| Crystal | Space group | System | Theory | Remark | Result | expt. |
|---|---|---|---|---|---|---|
| NiSbS | P213 | (001) surface, 8.8 Å film | PBE | - | density of states N(E) averaged over approximately EF ± 0.2 eV 0.448 states/eV per atom | - |
| BaZn2As2 | - | film, in (101) orientation,, about 12 Å thick (on the ordered crystal's own axes) | PBEsol | - | theoretical smallest direct gap 0.383 eV | - |
| SrCl2 | Pnnm, orthorhombic | - | HSE06@PBE | - | theoretical band gap 6.73 eV | SrCl2 (Fm-3m): band gap = 7.5 eV |
| Cd4S3Se | P-43m, cubic | neutral S antisite on the Se site, 32-atom cell, from the pure elements | PBE+D3(BJ) | doubtful: it includes the strain energy of another functional's geometry | energy of formation -0.22 eV | - |
| InGaAlSb3(11-20) surface | P3m1, trigonal | 6.6 Å film | SCAN | doubtful: it includes the strain energy of another functional's geometry | specific surface energy 0.57 J m-2 | - |
| Al5PAs3Sb(010) surface | Cm, monoclinic | 6.1 Å film | HSE06@PBE | - | theoretical band gap 0.86 eV | - |
| Ru2ZnGe(110) surface | P4/mmm, tetragonal | 4.2 Å film | r2SCAN | - | specific surface energy 1.87 J m-2 | - |
| MoGeSi(100) surface | Pmn21, orthorhombic | 6.7 Å film | PBE | - | theoretical band gap 0.00 eV | - |
| LiYHfZr | P3m1, trigonal | - | WC | - | density of states N(E) averaged over approximately EF ± 0.4 eV 1.096 states/eV per atom | - |
| Sr2TiSnO6 | P4/mmm, tetragonal | - | vdW-DF-C09 | - | volume per atom 12.8 Å³ per atom | - |
| In5Ga2P7 | Cm, monoclinic | - | PBEsol | - | lattice constant a 7.047 Å; b 28.47 Å; unit-cell edge length c 4.062 Å | - |
| Zr2PtSe2S4 | - | freestanding sheet | LDA | doubtful: it includes the strain energy of another functional's geometry | ΔE_mix vs. isostructural 2D Zr3Se2S4 and 2D Pt3Se2S4 67.73 meV per atom | - |
| W3MoSe4Te4 | Cm, monoclinic | neutral vacancy on the W sublattice (next to 5 Se and 1 Te), 24-atom cell | PBE+D3(BJ) | - | average displacement of first-nearest-neighbor atoms away from the defect site -0.012 Å; maximum displacement of a host atom from its unrelaxed position 0.497 Å | - |
| Ge2SiN4(010) surface | P21/m, monoclinic | 4.6 Å film | PBE | - | mean NN distance 1.743 Å; separation of the film's two opposite outermost atomic planes 3.736 Å; shortest interatomic distance 1.629 Å | - |
| α-LiAlO2(11-20) surface | - | 8.4 Å film | PBEsol | - | specific surface energy 2.18 J m-2 | - |
| Si4Ge3C | P-43m, cubic | neutral O interstitial, 32-atom cell | GFN1-xTB (tight binding) | doubtful | density of states N(E) averaged over approximately EF ± 0.4 eV 0.127 states/eV per atom | - |
| InGaSeTe | R3m, rhombohedral | - | PBE+D3 | without LO-TO splitting | highest Γ-point phonon frequency 262 cm^-1 | - |
| Al2AsPO8 | I-4, tetragonal | - | r2SCAN0 | doubtful: it includes the strain energy of another functional's geometry | energy relative to the composition-weighted average of AlAsO4 and AlPO4 in their I-4 forms 1.309 meV per atom | - |
| GeSb2Se4 | R-3m | (11-20) surface, 3.8 Å film | r2SCAN | - | ionization potential 5.44 eV | - |
| Sb2S3 | R-3m, rhombohedral | freestanding sheet, 1 layer | r2SCAN+rVV10 | - | ionization potential 5.98 eV | - |
| rutile TiO2 | P42/mnm | (110) surface, 12.9 Å film | HSE06 | - | theoretical band gap 3.72 eV | bulk TiO2 (rutile, P42/mnm): band gap = 3.02 eV |
| In2SeS | R3m | sheet, 2 layers | BLYP+D3 | - | cleavage energy 0.46 J m-2 | - |
| HfTiN2 | P2/m, monoclinic | - | rev-vdW-DF2 | - | density of states N(E) averaged over approximately EF ± 0.4 eV 0.379 states/eV per atom | - |
| NaPb3 | Pm-3m, cubic | substitutional In on the Pb site, 8.33% In | PBEsol | - | lattice constant a 4.836 Å; average distance from the impurity site to the 12 nearest atoms 3.402 Å; relative change in volume per atom -0.850 % | - |
| Ti4InAlC2 | P-6m2 | neutral Ti-on-In antisite, under -1.5% of biaxial strain in the (0001) plane, 32-atom cell | PBEsol | - | average displacement of first-nearest-neighbor atoms away from the defect site -0.006 Å; maximum displacement of a host atom from its unrelaxed position 0.025 Å | - |
| orthorhombic SnS | Pnma, orthorhombic | - | HSE06@PBE | - | theoretical smallest direct gap 1.619 eV | smallest direct gap = 1.5 eV (orthorhombic alpha) |
| Bi2Te2S | R-3m, rhombohedral | freestanding sheet, 2 layers | PBE+D3(BJ) | - | ionization potential 5.08 eV | - |
| WSTe | R3m, rhombohedral | - | PBE+D3(BJ) | - | lattice constant a 3.327 Å; unit-cell edge length c 19.31 Å | - |
| Hf4CrN5 | I4/m, tetragonal | substitutional O on the N site (next to 2 Cr and 4 Hf), 1 in 15 | PBEsol | - | density of states N(E) averaged over approximately EF ± 0.4 eV 0.393 states/eV per atom; near-EF spin polarization 12.19 %; total spin moment ms of the cell 5.461 μB; largest atomic spin magnetic moment 1.971 μB | - |
| YScInN3 | Pmmm, orthorhombic | neutral vacancy on the Sc sublattice, 24-atom cell | PBE | - | average displacement of first-nearest-neighbor atoms away from the defect site 0.229 Å; maximum displacement of a host atom from its unrelaxed position 0.282 Å | - |
| TiSnS4 | P2/m, monoclinic | - | rVV10 | doubtful: it includes the strain energy of another functional's geometry | ΔHf -0.89 eV/atom | - |
| Mn6Fe6Ga2AsP | I-42m | - | PBEsol | - | crystal density 8.277 g/cm³; mean NN distance 2.493 Å; lattice constant a 5.049 Å; unit-cell edge length c 14.32 Å; mean bond length at the As site for 12-fold coordination 2.519 Å; mean bond length at the P site for 12-fold coordination 2.496 Å | - |